When CsKPH (space group P3m1, trigonal) is calculated with r²SCAN, the V/N is 31.7 Å3/atom. When VTaAl6 (space group P4/mmm) is calculated with MS-PBEl, the V/N is 15.3 Å3/atom. When MoSi2-type Ti<sub>2</sub>Pd is calculated with r²SCAN-L, the V/N is 16.1 Å3/atom. Experiment gives it a volume of 16.00 Å³/atom (diffraction). We ran r²SCAN on AgCuIn<sub>2</sub> (space group I4/mmm, tetragonal) and found that its V/N is 18.8 Å3/atom. When Sn<sub>3</sub>Ge (space group P-4m2, tetragonal) is calculated with PBEsol, the V/N is 31.7 Å3/atom. We ran r²SCAN on In<sub>3</sub>Ga<sub>3</sub>AlP<sub>7</sub> (space group R3m, rhombohedral) and found that its V/N is 22.6 Å3/atom. We ran HSE06 on V3Al (space group P4/mmm) and found that its V/N is 13.6 Å3/atom. When NiAl<sub>2</sub> (space group Cmmm, orthorhombic) is calculated with SevenNet-l3i5 (machine-learned potential), the V/N is 13.2 Å3/atom.